Computed values

Crystal & Symmetry & System & Theory & Result & expt. \\
\hline
rutile (TiO$_{2}$) & - & - & PET-MAD-S 1.6 (machine-learned potential) & arithmetic mean of the Voigt and Reuss shear moduli 117.9 GPa; aggregate Young's modulus Y (VRH) 299.3 GPa; total-energy difference E − E_C2/c -117.8 meV/atom; ν$_{VRH}$ 0.270 & shear modulus 115 GPa (rutile), Young's modulus 290 GPa (rutile), Poisson's ratio 0.278 (rutile, single crystal, 298 K, Hill average from single-crystal constants, ultrasonic pulse) \\
ZrO2 & P42/nmc & - & PET-OMat-S+D3(BJ) (machine-learned potential) & arithmetic mean of the Voigt and Reuss shear moduli 74.81 GPa; aggregate Young's modulus Y (VRH) 197.2 GPa; c$_{11}$ 364.6 GPa; c$_{12}$ 212.7 GPa; c$_{13}$ 60.43 GPa; c$_{33}$ 286.0 GPa & Young's modulus 210 GPa (tetragonal, ceramic, approximate value, Y2O3-stabilised); ZrO2 (monoclinic, P21/c): shear modulus 96.5 GPa \\
RuCu$_{4}$Al$_{7}$ & Pmmm & - & MACE-MPA-0 (machine-learned potential) & arithmetic mean of the Voigt and Reuss shear moduli 51.29 GPa; aggregate Young's modulus Y (VRH) 132.5 GPa & - \\
wurtzite CdS & P6$_{3}$mc & - & MACE-MPA-0+D3(BJ) (machine-learned potential) & arithmetic mean of the Voigt and Reuss shear moduli 11.34 GPa; aggregate Young's modulus Y (VRH) 31.86 GPa; c$_{11}$ 71.05 GPa; c$_{12}$ 53.87 GPa; c$_{13}$ 40.72 GPa; c$_{33}$ 88.54 GPa & shear modulus 15 GPa (hexagonal, polycrystal, 293 K), Young's modulus 41 GPa (polycrystal, 298 K), C11 84.32 GPa (hexagonal, single crystal), C12 52.1 GPa (hexagonal (6mm), single crystal), C13 46.38 GPa (hexagonal, single crystal), C33 93.6 GPa (hexagonal, single crystal, constant electric field) \\
YHfFe$_{4}$ & F$\bar{4}$3m & - & PET-OMat-S (machine-learned potential) & arithmetic mean of the Voigt and Reuss shear moduli 52.12 GPa; aggregate Young's modulus Y (VRH) 131.2 GPa; c$_{11}$ 151.3 GPa; c$_{12}$ 60.32 GPa; c$_{44}$ 57.08 GPa & - \\
Cu$_{2}$InAlS$_{4}$ & P$\bar{3}$m1 & - & PBE & arithmetic mean of the Voigt and Reuss shear moduli 18.44 GPa; aggregate Young's modulus Y (VRH) 50.67 GPa; c$_{11}$ 86.06 GPa; c$_{12}$ 35.39 GPa; c$_{13}$ 46.03 GPa & - \\
SiGe$_{7}$ & P$\bar{4}$3m & - & LDA & arithmetic mean of the Voigt and Reuss shear moduli 57.19 GPa; aggregate Young's modulus Y (VRH) 137.3 GPa; c$_{11}$ 133.5 GPa; c$_{12}$ 47.65 GPa; c$_{44}$ 69.32 GPa & - \\
ScIn$_{3}$N$_{4}$ & Pm$\bar{3}$m & - & PET-OMAD-S (machine-learned potential) & arithmetic mean of the Voigt and Reuss shear moduli 108.2 GPa; aggregate Young's modulus Y (VRH) 271.3 GPa; c$_{11}$ 300.2 GPa; c$_{12}$ 124.7 GPa; c$_{44}$ 124.5 GPa; ν$_{VRH}$ 0.253 & - \\
La$_{3}$AlO$_{6}$ & R32 & - & SevenNet-l3i5 (machine-learned potential) & arithmetic mean of the Voigt and Reuss shear moduli 42.52 GPa; aggregate Young's modulus Y (VRH) 113.2 GPa; c$_{11}$ 192.4 GPa; c$_{12}$ 113.6 GPa; c$_{13}$ 71.49 GPa; c$_{33}$ 140.5 GPa & - \\
InGaSe$_{2}$ & R3m & - & rev-vdW-DF2 & arithmetic mean of the Voigt and Reuss shear moduli 16.19 GPa; aggregate Young's modulus Y (VRH) 40.51 GPa; c$_{11}$ 72.21 GPa; c$_{12}$ 20.59 GPa; c$_{13}$ 11.51 GPa & - \\
LaBiAl$_{2}$O$_{6}$ & Fm$\bar{3}$m & with the lattice vectors of LaYAl$_{2}$O$_{6}$ & PBEsol & arithmetic mean of the Voigt and Reuss shear moduli 144.5 GPa; aggregate Young's modulus Y (VRH) 359.6 GPa; c$_{11}$ 396.5 GPa; c$_{12}$ 152.6 GPa; c$_{44}$ 161.9 GPa & - \\
Al$_{4}$PAs$_{2}$Sb & Cm & - & PET-MAD-S 1.6+D3(BJ) (machine-learned potential) & arithmetic mean of the Voigt and Reuss shear moduli 37.59 GPa; aggregate Young's modulus Y (VRH) 94.90 GPa; ν$_{VRH}$ 0.263; Vickers hardness H$_{V}$ from an empirical formula 5.675 GPa; polycrystalline longitudinal sound velocity 5.670 km s⁻¹; polycrystalline transverse sound velocity 3.218 km s⁻¹ & - \\
PbCdSSe & R3m & - & SevenNet-l3i5 (machine-learned potential) & arithmetic mean of the Voigt and Reuss shear moduli 18.70 GPa; aggregate Young's modulus Y (VRH) 49.52 GPa; c$_{11}$ 75.20 GPa; c$_{12}$ 41.10 GPa; c$_{13}$ 32.04 GPa; c$_{33}$ 64.66 GPa & - \\
ZrN & P6$_{3}$/mmc & - & LDA & arithmetic mean of the Voigt and Reuss shear moduli 167.2 GPa; aggregate Young's modulus Y (VRH) 417.9 GPa; c$_{11}$ 524.2 GPa; c$_{12}$ 155.3 GPa; c$_{13}$ 144.8 GPa; c$_{33}$ 564.6 GPa & ZrN (Fm-3m): shear modulus 160 GPa; ZrN (fcc, Fm-3m): Young's modulus 510 GPa \\
AlN & F$\bar{4}$3m & - & PBE+D3(BJ) & arithmetic mean of the Voigt and Reuss shear moduli 118.8 GPa; aggregate Young's modulus Y (VRH) 296.1 GPa; c$_{11}$ 279.8 GPa; c$_{12}$ 152.7 GPa; c$_{44}$ 180.2 GPa & AlN (P63mc): shear modulus 127 GPa (ceramic), Young's modulus 345 GPa (bulk value) \\
NiO & R$\bar{3}$m & - & PBE & arithmetic mean of the Voigt and Reuss shear moduli 75.91 GPa; aggregate Young's modulus Y (VRH) 201.6 GPa; c$_{11}$ 292.7 GPa; c$_{12}$ 140.6 GPa; c$_{13}$ 154.8 GPa; c$_{33}$ 270.7 GPa & shear modulus 90.5 GPa (trigonal, single crystal, 296 K, Hill average from single-crystal constants, ultrasonic pulse), Young's modulus 231.9 GPa (single crystal, 298 K, Voigt-Reuss-Hill average of measured pseudocubic elastic constants) \\
Na$_{5}$AgF$_{6}$ & P2/m & - & PET-MAD-S 1.6 (machine-learned potential) & arithmetic mean of the Voigt and Reuss shear moduli 25.82 GPa; aggregate Young's modulus Y (VRH) 66.90 GPa; ν$_{VRH}$ 0.296; polycrystalline longitudinal sound velocity 4.919 km s⁻¹; polycrystalline transverse sound velocity 2.649 km s⁻¹; Debye temperature from elastic constants 377.7 K & - \\
Sc$_{5}$In$_{2}$N$_{7}$ & Immm & - & PET-OMAD-S (machine-learned potential) & arithmetic mean of the Voigt and Reuss shear moduli 124.3 GPa; aggregate Young's modulus Y (VRH) 306.9 GPa; ν$_{VRH}$ 0.235; polycrystalline longitudinal sound velocity 7.949 km s⁻¹; polycrystalline transverse sound velocity 4.680 km s⁻¹; Debye temperature from elastic constants 683.1 K & - \\
rock-salt InN & Fm$\bar{3}$m & with the lattice vectors of HfN & PBE & arithmetic mean of the Voigt and Reuss shear moduli 132.9 GPa; aggregate Young's modulus Y (VRH) 341.4 GPa; c$_{12}$ 175.6 GPa; c$_{44}$ 132.5 GPa; polycrystalline transverse sound velocity 3.805 km s⁻¹ & - \\
In$_{2}$PAs & P$\bar{4}$m2 & - & PET-MAD-S 1.6 (machine-learned potential) & arithmetic mean of the Voigt and Reuss shear moduli 26.89 GPa; aggregate Young's modulus Y (VRH) 70.22 GPa; c$_{11}$ 102.6 GPa; c$_{12}$ 29.03 GPa; c$_{13}$ 48.88 GPa; c$_{33}$ 82.39 GPa & - \\
Pd$_{2}$Pb$_{3}$ & P$\bar{3}$m1 & - & PET-MAD-S 1.6 (machine-learned potential) & arithmetic mean of the Voigt and Reuss shear moduli 12.87 GPa; aggregate Young's modulus Y (VRH) 36.28 GPa; c$_{11}$ 82.82 GPa; c$_{12}$ 55.29 GPa; c$_{13}$ 62.62 GPa; c$_{33}$ 75.22 GPa & - \\
Sr$_{2}$TiNbO$_{6}$ & P4/mmm & - & SevenNet-0 (machine-learned potential) & arithmetic mean of the Voigt and Reuss shear moduli 78.26 GPa; aggregate Young's modulus Y (VRH) 202.3 GPa; c$_{11}$ 263.0 GPa; c$_{12}$ 123.8 GPa; c$_{13}$ 98.45 GPa; c$_{33}$ 295.9 GPa & - \\
Li8GeO6 & P63cm & - & rigid-ion Morse (force field) & arithmetic mean of the Voigt and Reuss shear moduli 40.64 GPa; aggregate Young's modulus Y (VRH) 108.1 GPa; c$_{11}$ 151.2 GPa; c$_{12}$ 79.77 GPa; c$_{13}$ 78.06 GPa; c$_{33}$ 178.7 GPa & - \\
Y$_{4}$As$_{2}$Se$_{3}$ & P$\bar{6}$m2 & - & r²SCAN & arithmetic mean of the Voigt and Reuss shear moduli 24.95 GPa; aggregate Young's modulus Y (VRH) 65.78 GPa; c$_{11}$ 106.2 GPa; c$_{12}$ 55.79 GPa; c$_{13}$ 26.96 GPa; c$_{33}$ 112.4 GPa & - \\